crystal  symmetry  system  method  remark  result  experimental value
GeSb₂Se₄  -  neutral vacancy on the Sb sublattice (VSb) (site 1 of 2) in a sheet, periodic cell with 28 atoms  r2SCAN+rVV10  -  calculated widest gap near the Fermi level 0.591 eV; calculated gap between filled and empty levels 0.000 eV  -
GaAl₄P₅  Cm, no. 8  neutral vacancy on the P sublattice (VP) (site 2 of 5), periodic cell with 30 atoms  PBE  doubtful: the moment doesn't fit the electron count, so bands are partly filled on this k-mesh  calculated widest gap near the Fermi level 0.911 eV; calculated gap between filled and empty levels 0.000 eV  -
InGa3Te2Se2  P3m1  -  HSE06  -  calculated widest gap near the Fermi level 0.961 eV; calculated gap between filled and empty levels 0.961 eV  -
Cs₂SrV₄O₁₂  P4/mmm, no. 123  -  PBE  -  calculated widest gap near the Fermi level 2.596 eV; calculated gap between filled and empty levels 2.596 eV  -
Nb₂W₂MoS₁₀  -  Se dopant on a S site (SeS) (site 4 of 5) in a sheet, 1 in every 20 substituted  GFN1-xTB (tight binding)  -  calculated widest gap near the Fermi level 1.206 eV; calculated gap between filled and empty levels 0.000 eV  -
NaLiAsPN₄  I4̄, no. 82  -  PBEsol  -  calculated widest gap near the Fermi level 3.978 eV; calculated gap between filled and empty levels 3.978 eV  -
SnSSe  I4₁md, no. 109  neutral H interstitial defect (Hᵢ), periodic cell with 24 atoms  LDA  -  calculated widest gap near the Fermi level 0.263 eV; calculated gap between filled and empty levels 0.000 eV  SnSSe (alloy, P-3m1): band gap 1.59 eV (nanostructure, diffuse reflectance)
silica  P1, no. 1  neutral vacancy on the O sublattice (VO) (site 7 of 8), periodic cell with 24 atoms  HSE06@PBE  -  calculated widest gap near the Fermi level 6.404 eV; calculated gap between filled and empty levels 6.404 eV  undoped SiO2 (quartz, P3121): band gap 9.0 eV (approximate)
In₅Al₃P₄As₄  P1, no. 1  Cd dopant on an In site (CdIn) (site 2 of 5), 1 in every 10 substituted  r²SCAN  -  calculated widest gap near the Fermi level 0.992 eV; calculated gap between filled and empty levels 0.000 eV  -
GeSi₃  P3m1, no. 156  -  HSEsol  -  calculated widest gap near the Fermi level 0.878 eV; calculated gap between filled and empty levels 0.878 eV  -
zinc-blende gallium arsenide  F4̄3m, no. 216  -  PBEsol  -  calculated widest gap near the Fermi level 0.381 eV; calculated gap between filled and empty levels 0.381 eV  band gap 1.5 eV (300 K)
SnPtS₂Se₂  P3m1, no. 156  neutral antisite Pt on the S sublattice (PtS) (next to 3 Sn), periodic cell with 24 atoms  HSE06@PBE  -  calculated widest gap near the Fermi level 1.238 eV; calculated gap between filled and empty levels 1.238 eV  -
alumina  R3̄, no. 148  neutral vacancy on the Al sublattice (VAl) (site 3 of 3), periodic cell with 40 atoms  PBE  -  calculated widest gap near the Fermi level 5.468 eV; calculated gap between filled and empty levels 0.000 eV  undoped Al2O3 (R-3c): band gap 8.8 eV
ScZnAlO₄  R3m, no. 160  -  r²SCAN  -  calculated widest gap near the Fermi level 3.829 eV; calculated gap between filled and empty levels 3.829 eV  -
CdMg₃S₃Te  P3m1, no. 156  neutral antisite Cd on the Mg sublattice (CdMg) (next to 1 S and 3 Te), periodic cell with 32 atoms  HSE06@PBE  -  calculated widest gap near the Fermi level 1.577 eV; calculated gap between filled and empty levels 1.577 eV  -
Pb₂SeTe  R3̄m, no. 166  -  HSE06@PBE  -  calculated widest gap near the Fermi level 0.791 eV; calculated gap between filled and empty levels 0.791 eV  PbSe0.5Te0.5 (alloy, Fm-3m): band gap 0.3 eV (300 K, optical gap)
YSc₂N₃  P4/mmm, no. 123  -  r2SCAN+rVV10  -  calculated widest gap near the Fermi level 0.226 eV; calculated gap between filled and empty levels 0.226 eV  -
CsCrS₂  R3̄m, no. 166  -  PBE0  -  calculated widest gap near the Fermi level 3.125 eV; calculated gap between filled and empty levels 3.125 eV; largest spin moment on one atom 2.951 μB  -
boron nitride  P6̄m2, no. 187  -  LDA  -  calculated widest gap near the Fermi level 4.169 eV; calculated gap between filled and empty levels 4.169 eV  optical gap 6.04 eV (deep-UV cryogenic micro-photoluminescence of the exciton)
monoclinic sodium hydroxide  -  neutral O self-interstitial (Oᵢ), periodic cell with 24 atoms  r²SCAN  -  calculated widest gap near the Fermi level 2.823 eV; calculated gap between filled and empty levels 0.467 eV  -
Cu3BiSe2O8Cl  Pmmn  neutral Cu vacancy (site 1 of 2), 30-atom cell  HSEsol  doubtful  calculated widest gap near the Fermi level 1.325 eV  -
orthorhombic perovskite barium titanate  -  neutral H interstitial defect (Hᵢ), periodic cell with 30 atoms  r²SCAN  -  calculated widest gap near the Fermi level 2.526 eV; calculated gap between filled and empty levels 0.000 eV  undoped BaTiO3 (tetragonal, P4mm): band gap 3.2 eV (approximate)
aluminum sulfide  R3̄c, no. 167  -  B3LYP  -  calculated widest gap near the Fermi level 3.866 eV; calculated gap between filled and empty levels 3.866 eV  Al2S3 (P61): band gap 4.1 eV
Cd3SSe2  Cm  As substituting for S (site 1 of 2), 1 in 6  PBEsol0  doubtful  calculated widest gap near the Fermi level 1.212 eV; calculated gap between filled and empty levels 1.212 eV  -
Sn₃SiS₈  -  neutral vacancy on the S sublattice (VS) (site 2 of 3) in a sheet, periodic cell with 24 atoms  HSE06@PBE  doubtful  calculated widest gap near the Fermi level 1.173 eV  -
GeSiN₂O  Cm, no. 8  -  revTPSS  -  calculated widest gap near the Fermi level 3.735 eV; calculated gap between filled and empty levels 3.735 eV  -
Al₈Se₇S  Pm, no. 6  -  HSE06  -  calculated widest gap near the Fermi level 1.888 eV; calculated gap between filled and empty levels 1.888 eV  -
HfSSe  -  neutral antisite S on the Se sublattice (SSe) in a sheet, with +2.4% equibiaxial in-plane strain applied to a 36-atom cell  PBE  -  calculated widest gap near the Fermi level 1.133 eV; calculated gap between filled and empty levels 1.133 eV  -
wurtzite zinc selenide  -  biaxially strained by +2% in the (0001) plane  HSE06  -  calculated widest gap near the Fermi level 2.259 eV; calculated gap between filled and empty levels 2.259 eV  unstrained ZnSe (wurtzite, P63mc): band gap 2.79 eV (300 K, direct)
B3 beryllium selenide  -  neutral vacancy on the Se sublattice (VSe), periodic cell with 54 atoms  mBJ  -  calculated widest gap near the Fermi level 2.710 eV; calculated gap between filled and empty levels 2.710 eV  undoped BeSe (F-43m): band gap 4.2 eV
HfSiO4  Cmmm  Cl substituting for O (next to 2 Si), 12.5% Cl  PBE  -  calculated widest gap near the Fermi level 2.650 eV; calculated gap between filled and empty levels 0.000 eV  undoped HfSiO4 (amorphous): band gap 6.0 eV
W₂S₃Se  P3m1, no. 156  neutral antisite Se on the W sublattice (SeW) (next to 6 S), periodic cell with 24 atoms  HSE06@PBE  -  calculated widest gap near the Fermi level 0.590 eV  -